cubic Tl₂PdF₆ (space group Fm3̄m) | DFT (r2SCAN) | lattice constant a 8.545 Å | density 6.697 g/cm³ | mean distance to the nearest neighbour 2.165 Å
monoclinic Rh₂Ba₂Si₃Ge₃ (space group C2), uniaxial [001] strain of -0.75% | DFT (r2SCAN) | lattice constant a 6.265 Å | lattice constant b 10.40 Å | lattice constant c 6.218 Å | density 6.413 g/cm³ | mean distance to the nearest neighbour 2.627 Å | shortest distance from Si to its first shell of neighbours 2.391 Å
monoclinic Pb₅Se₄Te (space group C2/m) | hybrid DFT (HSE06) | lattice constant a 14.63 Å | lattice constant b 4.411 Å | lattice constant c 10.82 Å | density 8.089 g/cm³ | mean distance to the nearest neighbour 3.083 Å | β of the conventional cell 119.5 °
orthorhombic RuB₂ (space group Pmmn) | DFT (r2SCAN) | lattice constant a 2.868 Å | lattice constant b 4.643 Å | lattice constant c 4.039 Å | density 7.577 g/cm³ | mean distance to the nearest neighbour 1.931 Å | shortest distance from B to its first shell of neighbours 1.819 Å [lab value: a = 2.865, b = 4.645, c = 4.045 Å (diffraction, on the paper's own axes), density 7.567 g/cm³ (X-ray)]
tetragonal SrBaTe₂ (space group P4/mmm), pressurized to 1 GPa | DFT (r2SCAN) | lattice constant a 4.834 Å | lattice constant c 6.835 Å | density 4.993 g/cm³ | mean distance to the nearest neighbour 3.417 Å | shortest distance from Sr to its first shell of neighbours 3.417 Å | longest distance from Sr to its first shell of neighbours 3.418 Å
hexagonal SnInNi₆ (space group P6̄m2) | DFT (r2SCAN) | lattice constant a 5.263 Å | lattice constant c 4.189 Å | density 9.677 g/cm³ | mean distance to the nearest neighbour 2.528 Å
rhombohedral GaCo₃Mg₂ (space group R3̄m) | DFT (r2SCAN) | lattice constant a 4.897 Å | lattice constant c 12.06 Å | density 5.870 g/cm³ | mean distance to the nearest neighbour 2.583 Å | shortest distance from Ga to its first shell of neighbours 2.458 Å | longest distance from Ga to its first shell of neighbours 2.458 Å
hexagonal AlRuY (space group P6̄2m) | DFT (PBEsol) (remark: doubtful) | lattice constant a 6.856 Å | lattice constant c 4.072 Å
trigonal Ga₃P₂As (space group P3m1), -0.75% equibiaxial strain in (0001) | DFT (PBEsol) | lattice constant a 3.867 Å | lattice constant c 9.577 Å | density 4.634 g/cm³ | mean distance to the nearest neighbour 2.362 Å | shortest distance from As to its first shell of neighbours 2.400 Å | longest distance from As to its first shell of neighbours 2.443 Å
Hf2Ta3NbC6 (space group P-3m1) | DFT (r2SCAN) | lattice constant a 3.194 Å | lattice constant c 15.67 Å | density 12.77 g/cm³ | mean distance to the nearest neighbour 2.246 Å
CdSnPAs (space group I212121) | DFT (r2SCAN) | lattice constant a 6.003 Å | lattice constant b 6.064 Å | lattice constant c 11.83 Å | density 5.199 g/cm³ | mean distance to the nearest neighbour 2.568 Å
B20 NiSi | DFT (r2SCAN) | lattice constant a 4.465 Å | density 6.476 g/cm³ | mean distance to the nearest neighbour 2.334 Å | shortest distance from Ni to its first shell of neighbours 2.334 Å | longest distance from Ni to its first shell of neighbours 2.419 Å [lab value: NiSi (Pnma): density 5.99 g/cm³]
orthorhombic Au₅W (space group Cmmm) | DFT (r2SCAN) | lattice constant a 4.341 Å | lattice constant b 11.94 Å | lattice constant c 3.986 Å | density 18.78 g/cm³ | mean distance to the nearest neighbour 2.782 Å
hexagonal TiS (space group P6̄m2) | DFT (r2SCAN) | lattice constant a 3.266 Å | lattice constant c 3.212 Å | density 4.474 g/cm³ | mean distance to the nearest neighbour 2.477 Å | mean distance from Ti to its 6 nearest neighbours 2.477 Å [lab value: a = 3.287, c = 3.21 Å (powder); TiS (rhombohedral, high temperature form): density 4.5 g/cm³]
stannite Cu2ZnSiTe4 (space group I-42m), at 6 GPa | hybrid DFT (HSE06) | lattice constant a 5.820 Å | lattice constant c 11.61 Å | density 6.171 g/cm³ | mean distance to the nearest neighbour 2.503 Å | shortest distance from Si to its first shell of neighbours 2.487 Å | longest distance from Si to its first shell of neighbours 2.487 Å [lab value: Cu2ZnSiTe4 (stannite, I-42m) at ambient pressure: a = 5.972, c = 11.797 Å (300 K), density 5.77 g/cm³ (300 K, X-ray)]
YScGe2O7 (space group C2) | hybrid DFT (HSE06) | lattice constant a 6.794 Å | lattice constant b 8.859 Å | lattice constant c 4.896 Å | density 4.502 g/cm³ | mean distance to the nearest neighbour 1.820 Å | β of the conventional cell 101.8 °
tetragonal Nb₄Ta₃ (space group I4/mmm), -1.5% equibiaxial strain in (110) | DFT (r2SCAN) | lattice constant a 3.312 Å | lattice constant c 22.75 Å | density 12.18 g/cm³ | mean distance to the nearest neighbour 2.815 Å | shortest distance from Nb to its first shell of neighbours 2.808 Å | longest distance from Nb to its first shell of neighbours 2.889 Å
tetragonal Sr₂P (space group I4₁/amd) | DFT (r2SCAN) | lattice constant a 6.050 Å | lattice constant c 13.47 Å | density 2.778 g/cm³ | mean distance to the nearest neighbour 3.012 Å
trigonal CrTaC (space group P3m1), +0.75% equibiaxial strain in (112̄0) | DFT (r2SCAN) | lattice constant a 3.014 Å | lattice constant c 4.568 Å | density 11.38 g/cm³ | mean distance to the nearest neighbour 2.045 Å | shortest distance from Cr to its first shell of neighbours 1.984 Å | longest distance from Cr to its first shell of neighbours 1.999 Å
tetragonal InSrBa₂C (space group P4/mmm) | DFT (r2SCAN) (remark: doubtful: two programs disagree under PBEsol) | lattice constant a 5.545 Å
orthorhombic GaAu₂MgCa (space group F222) | DFT (r2SCAN) | lattice constant a 5.869 Å | lattice constant b 5.867 Å | lattice constant c 12.24 Å | density 8.319 g/cm³ | mean distance to the nearest neighbour 2.788 Å | mean distance from Ga to its 8 nearest neighbours 2.804 Å
trigonal PbSi₂CGe₂ (space group P3m1), +1% equibiaxial strain in (112̄0) | DFT (r2SCAN) | lattice constant a 3.888 Å | lattice constant c 9.556 Å | density 5.622 g/cm³ | mean distance to the nearest neighbour 2.214 Å | shortest distance from C to its first shell of neighbours 1.877 Å | longest distance from C to its first shell of neighbours 1.877 Å
Al2PSb (space group R3m), at 3 GPa | DFT (r2SCAN) | lattice constant a 4.056 Å | lattice constant c 20.02 Å | density 3.610 g/cm³ | mean distance to the nearest neighbour 2.421 Å | shortest distance from Sb to its first shell of neighbours 2.563 Å | longest distance from Sb to its first shell of neighbours 2.626 Å
rhombohedral GaRuSr₂ (space group R3m), pressurized to 4.5 GPa | DFT (r2SCAN) | lattice constant a 4.195 Å | lattice constant c 22.61 Å | density 5.002 g/cm³ | mean distance to the nearest neighbour 2.798 Å | shortest distance from Ru to its first shell of neighbours 2.422 Å | longest distance from Ru to its first shell of neighbours 2.422 Å
orthorhombic NiCo₅Pt₂Ge₄ (space group Fmm2) | DFT (PBEsol) | lattice constant a 7.140 Å | lattice constant b 7.147 Å | lattice constant c 11.97 Å | density 11.24 g/cm³ | mean distance to the nearest neighbour 2.349 Å
trigonal Ga₆In₂Se₇S (space group P3m1), +1% equibiaxial strain in (0001) | r2SCAN+D3(BJ) | lattice constant a 3.831 Å | lattice constant c 32.39 Å | density 4.972 g/cm³ | mean distance to the nearest neighbour 2.493 Å | shortest distance from In to its first shell of neighbours 2.600 Å | longest distance from In to its first shell of neighbours 2.610 Å
monoclinic Si₃C (space group C2/m), -0.75% equibiaxial strain in (001) | DFT (PBEsol) | lattice constant a 12.64 Å | lattice constant b 3.307 Å | lattice constant c 6.124 Å | density 2.757 g/cm³ | mean distance to the nearest neighbour 1.955 Å | shortest distance from Si to its first shell of neighbours 1.967 Å
trigonal InSiTe₃ (space group P3̄1m) | HSE06+D3 | lattice constant a 7.050 Å | lattice constant c 7.302 Å | density 5.555 g/cm³ | mean distance to the nearest neighbour 2.561 Å | shortest distance from In to its first shell of neighbours 2.998 Å | longest distance from In to its first shell of neighbours 2.998 Å
rhombohedral MgTe (space group R3̄m) | HSE06+D3 | lattice constant a 4.615 Å | lattice constant c 21.42 Å | density 3.831 g/cm³ | mean distance to the nearest neighbour 2.777 Å | shortest distance from Te to its first shell of neighbours 2.777 Å | longest distance from Te to its first shell of neighbours 2.881 Å [lab value: MgTe (wurtzite, P63mc): density 3.86 g/cm³ (calculated density)]
tetragonal SnMnNa₂S₄ (space group I4̄) | hybrid DFT (HSE06) | lattice constant a 6.375 Å | lattice constant c 10.22 Å | density 2.780 g/cm³ | mean distance to the nearest neighbour 2.500 Å | shortest distance from Sn to its first shell of neighbours 2.398 Å | longest distance from Sn to its first shell of neighbours 2.398 Å
BaGeAs (space group P-6m2) | DFT (r2SCAN) | lattice constant a 4.588 Å | lattice constant c 4.783 Å | density 5.425 g/cm³ | mean distance to the nearest neighbour 2.956 Å
monoclinic Ga₂S₂Te (space group Cc), uniaxial [100] strain of +3% | hybrid DFT (HSE06) | lattice constant a 11.98 Å | lattice constant b 7.050 Å | lattice constant c 7.519 Å | density 4.087 g/cm³ | mean distance to the nearest neighbour 2.323 Å | shortest distance from S to its first shell of neighbours 2.219 Å